| formula | symmetry | case | functional | theoretical Eg [eV] | expt. |
|---|---|---|---|---|---|
| Ga2Ge2Te5 | Cm, No. 8 | - | HSE06 hybrid DFT | 0.00 | - |
| NbSi4TiW2 | Pmm2, No. 25 | under uniaxial strain of +1.6% in the [100] direction | DFT (PBE) | 0.00 | - |
| AsBrK2Li2 | R3m, No. 160 | - | HSEsol | 0.86 | - |
| GaSi | P6_3mc, No. 186 | P = 2 GPa | r2SCAN meta-GGA | 0.00 | - |
| Sn2CSi | R3m | - | DFT (PBEsol) | 0.00 | - |
| BaSnZr2O6 | Pmm2 | - | HSE06@PBE | 4.19 | - |
| KLaSe6Zr2 | P4/mmm, No. 123 | - | r2SCAN meta-GGA | 0.25 | - |
| B1 ClK | - | - | GW (G0W0 from LDA) | 8.12 | band gap 8.5 eV (NaCl type) |
| Mo2P4TaW | Amm2, No. 38 | +1% equibiaxial strain in (001) | DFT (PBEsol) | 0.00 | - |
| GaN5Sc2Y2 | R3m, No. 160 | - | DFT (PBEsol) | 0.31 | - |
| AlGa5P6 | P3m1, No. 156 | sheared by +6.75% between the [0001] and [1-100] axes | GW (G0W0 from PBE) | 1.60 | - |
| ordered PtGe0.25Si0.75 | Pm, No. 6 | under uniaxial strain of +1% in the [100] direction | DFT-LDA | 0.00 | - |
| In2BAl2N5 | R3m | - | r2SCAN meta-GGA | 1.01 | - |
| Ta8Nb2C5 | C2/m | +1.5% uniaxial strain along [100] | DFT (PBEsol) | 0.00 | - |
| HfMoSe3Te | P3m1 | - | PBE+D3(BJ) | 0.00 | - |
| TaNb4N5 | P-6m2 | - | r2SCAN+rVV10 | 0.00 | - |
| zinc-blende BP | F-43m | -4.5% biaxial strain in the (111) plane | PBE0 | 2.10 | unstrained BP (F-43m): band gap 2.0 eV (298 K) |
| Al3LaO6 | R3, No. 146 | - | GW (G0W0 from PBE) | 6.57 | - |
| ScBN2 | Cm | - | DFT-LDA | 0.25 | - |
| ordered Zr0.5Ti0.5O2 | P-4m2, No. 115 | - | r2SCAN0 | 4.98 | Zr0.5Ti0.5O2 (alloy, Pbcn): band gap 3.65 eV (diffuse reflectance at room temperature) |
| LaNaO6Zr2 | Cm, No. 8 | - | PBE0@PBE | 6.14 | - |
| δ′-NNb | P6_3/mmc, No. 194 | +3% equibiaxial strain in (0001) | DFT-LDA | 0.00 | unstrained NNb (phase not stated): band gap 0 eV (a metal, no gap) |
| Si3Ge | P-4m2 | - | GW (G0W0 from PBE) | 0.88 | - |
| As2O3 | Pccn, No. 56 | - | B3LYP | 4.49 | As2O3 (phase not stated): band gap 4.0 eV |